Simulation summary

[optB88-vdW] Zr2CoNiSb2 (P-4m2, No. 115), lattice fixed to that of Zr2CoNiBi2: theoretical band gap = 0.00 eV
[PBE0] pseudowollastonite-type strontium metasilicate, -0.5% (010) biaxial strain: theoretical band gap = 7.17 eV
[HSE06] gallium monosulfide (Fm-3m, No. 225), lattice fixed to that of GaSe: theoretical band gap = 0.00 eV; vs lab value: unstrained GaS (P63/mmc): band gap = 2.5 eV
[optB88-vdW] C6H11AuCl2S3 (P212121, No. 19): theoretical band gap = 3.01 eV
[r²SCAN] BaCa2Cd (Cmcm): theoretical band gap = 0.00 eV
[r2SCAN+rVV10] rhombohedral graphite (C) (R-3m), +2.4% uniaxial strain along [1-100]: theoretical band gap = 0.00 eV; vs lab value: unstrained C (diamond, Fd-3m): band gap = 5.3 eV (300 K)
[HSE06] Ta2SnSi3C6 (P1, No. 1), lattice fixed to that of Ge2SnSi3C6: theoretical band gap = 0.00 eV
[HSE12] C26H12Se8 (P-1, No. 2), lattice fixed to that of C26H12S8: theoretical band gap = 1.92 eV
[mBEEF] ReSnS2Se2 (P-3m1, No. 164): theoretical band gap = 0.00 eV
[HLE17] RbF5 (I41/amd): theoretical band gap = 1.27 eV
[HSE06] InAl5P2As4 (Cm), on the lattice of InAl5P2Sb4: theoretical band gap = 1.30 eV
[PBEsol] CaRu2BPb2 (P4/mmm, No. 123), lattice fixed to that of CaRu2BGe2: theoretical band gap = 0.00 eV
[LDA] MgCu2SiS4 (Pmn21), +1% biaxial strain in the (001) plane, other dimensions held: theoretical band gap = 1.41 eV; vs lab value: unstrained MgCu2SiS4 (Pmn21): optical gap = 3.2 eV (at an unstated temperature, by diffuse reflectance)
[r2SCAN-L] BaGe7P10 (P1, No. 1): theoretical band gap = 0.89 eV
[HLE17] Ba2Cu2ZnO2S2 (I4/mmm, No. 139), lattice fixed to that of Sr2Cu2ZnO2S2: theoretical band gap = 2.22 eV
[MN15] KrF3 (P21/c, No. 14), at p = 0.5 GPa: theoretical band gap = 6.62 eV
[HSEsol] InSeI (P3m1), on the lattice of InSeBr: theoretical band gap = 1.96 eV
[r²SCAN] PbHg3S3Te (R3m, No. 160) (remark: doubtful: the gap is so narrow that the bands may be crossed or inverted): theoretical band gap = 0.09 eV
[HSE06] MgScIr4 (F-43m): theoretical band gap = 0.00 eV
[HSE06] BaSr3O3 (Imm2), +0.5% biaxial strain in the (001) plane: theoretical band gap = 0.63 eV
[optB88-vdW] antiperovskite Y3TlC (Pm-3m): theoretical band gap = 0.00 eV
[HSE06] Zn2MgSi2O7 (P-421m, No. 113): theoretical band gap = 4.09 eV
[PBEsol] Ru2CuAl6 (C2/c, No. 15), uniaxially strained by -1% along [010]: theoretical band gap = 0.00 eV
[HSE06] Al2B3N5 (I-4m2): theoretical band gap = 3.81 eV
[HSE06] InGaAl8As4Bi6 (Pm, No. 6), lattice fixed to that of InGaAl8As4Sb6: theoretical band gap = 0.00 eV
[HSE06] TiZrO4 (C2/m, No. 12): theoretical band gap = 4.71 eV; vs lab value: TiZrO4 (alloy, Pbcn): band gap = 3.65 eV (diffuse reflectance at room temperature)
[r²SCAN] TiVMo2N4 (P3m1, No. 156), lattice fixed to that of ZrVMo2N4: theoretical band gap = 0.00 eV
[HSE06+D3] C6H12Se2 (P-1, No. 2), at p = 1 GPa: theoretical band gap = 2.69 eV
[r2SCANh] Ba4CaTe5 (R-3m, No. 166), +3% (0001) biaxial strain: theoretical band gap = 2.30 eV
[HSE06+D3] C6F15P (R-3): theoretical band gap = 6.42 eV
[mTASK] Ge10H16O5 (P1, No. 1), at p = 2 GPa: theoretical band gap = 4.74 eV
[HSE06] Cr2AgSe4 (Fd-3m), spins parallel: theoretical band gap = 0.00 eV